Calculated properties

* Pb2CuO2ClBr in I4mm, no. 107: r²SCAN density of states N(E) averaged over approximately EF ± 0.2 eV 0.144 states/eV per atom
* ScAgZnAl in F-43m, no. 216: r²SCAN heat of formation -0.35 eV/atom
* SrCd3Ga2 in P6/mmm, on the lattice of SrAg3Ga2: rMS-RPBEl computed electronic band gap 0.00 eV
* Li2InNiF8 in Cmmm: r²SCAN (remark: doubtful) orientationally averaged effective hole mass (harmonic average) 4.328 m0
* Ta2RuAl3 in P63/mmc, no. 194: r²SCAN crystal density 9.864 g/cm^3, mean nearest-neighbour (NN) spacing 2.649 angstrom, lattice parameter a 5.118 angstrom, c 8.074 angstrom, ⟨dNN⟩ (Ru site, 6-fold coordination) 2.512 angstrom
* Rh3Cd2In in P4/mmm, no. 123: PBEsol V/N 16.0 A^3/atom
* VFe6Ni7 in P4/mmm, no. 123, 1.5 GPa: PBEsol density of states N(E) averaged over approximately EF ± 0.4 eV 0.869 states/eV per atom, electron spin polarization in an energy window around EF -15.78 %, largest atomic spin magnetic moment 2.478 μ_B
* Co2Ag3Al3 in P4/mmm, no. 123: LDA V/N 13.6 A^3/atom
* Al6NP4As in P3m1, at 8 GPa: MS1 V/N 17.9 A^3/atom
* yttrium ruthenate (Y2Ru2O7) in Fd-3m, no. 227: r²SCAN V/N 11.9 A^3/atom
* In4PAs2Sb in I-4: r²SCAN lattice parameter a 6.169 angstrom, c 12.32 angstrom, crystal density 5.394 g/cm^3, mean nearest-neighbour (NN) spacing 2.631 angstrom
* RbAsBr4 in C2, no. 5: PBEsol (remark: without LO-TO splitting) highest phonon wavenumber at q = 0 (without LO–TO splitting) 253 cm-1
* LaAlF6 in Fm-3m, no. 225, uniaxial strain ∥ [110]: -1%: rSCAN V/N 17.5 A^3/atom
* HfSnSeTe3 in Pm, no. 6: EV93 density of states N(E) averaged over approximately EF ± 0.2 eV 0.232 states/eV per atom
* indium(III) phosphide (InP), applied [001]–[110] shear of +2.25%: PBEsol me* 0.05 m0; vs measured: unstrained InP (F-43m): electron mass = 0.08 m_e (300 K)
* TaMo2O8 in C2/m: MACE-MPA-0 (machine-learned potential) K0 31 GPa
* Cs2InH5 in P4/mmm, no. 123: PBEsol Debye temperature from elastic constants 217.1 K
* NiAlAsSe in R3m, no. 160, same cell size and shape as ZnAlAsSe: LDA computed electronic band gap 0.00 eV
* Cu4ZnCdGe2S2Se6 in Cm, at 3 GPa: CAM-B3LYP computed electronic band gap 3.85 eV
* Cs2InF5 in P4/mmm, no. 123: PBEsol V/N 23.1 A^3/atom
* Pd2B in I4/mcm, no. 140: MS-B86bl heat of formation -0.14 eV/atom
* Zn2AlNS2 in Cmc21, no. 36: r²SCAN V/N 16.1 A^3/atom
* UPt2Al3 in P6/mmm, no. 191: PBEsol (remark: not the ground state) transverse acoustic velocity vT in polycrystalline form 2.585 km s⁻¹, Debye temperature from elastic constants 333.1 K
* Pb2PdO3 in Immm, no. 71: PBEsol Debye temperature from elastic constants 238.9 K
* CoNiGa2 in P4/mmm, no. 123, ordered P4/mmm structure with 11% unlike-atom pairs: PBEsol net magnetization 0.04 μB per atom
* Al2In4N3As3 in Amm2: rVV10 density of states N(E) averaged over approximately EF ± 0.4 eV 0.218 states/eV per atom
* Nb3GaN in Cmcm, no. 63: r²SCAN lattice parameter a 3.301 angstrom, b 10.56 angstrom, c 8.327 angstrom, crystal density 8.293 g/cm^3, mean nearest-neighbour (NN) spacing 2.270 angstrom, min. Nb–1NN distance 2.140 angstrom
* Fe7Ni in Pmmm, no. 47: r²SCAN net magnetization 2.47 μB per atom
* inverse Heusler Fe2CoGe: r²SCAN net magnetization 1.47 μB per atom; vs measured: saturation moment per atom = 1.35 μB (polycrystal, 5 K, SQUID magnetometry at 5 T)
* SrGaSiH in P3m1, no. 156, (10-10) biaxial strain, ε = +2.4%: PBE0 min. optical phonon freq. at Γ (imag. as negative) 116.2 cm-1
* MgSnBr6 in P312, no. 149: PBEsol (remark: without LO-TO splitting) highest phonon wavenumber at q = 0 (without LO–TO splitting) 212 cm-1
* Ta4AuC2Sb in P-6m2, no. 187: r²SCAN computed electronic band gap 0.00 eV